Simulation summary

Hf₄NbN₅ (space group R3̄m, #166) by MACE-MPA-0 (machine-learned potential) => V/N 11.5 Å³ per atom
cubic vanadium nitride by PBEsol => V/N 8.5 Å³ per atom; vs lab value: volume 8.79 Å³/atom (diffraction)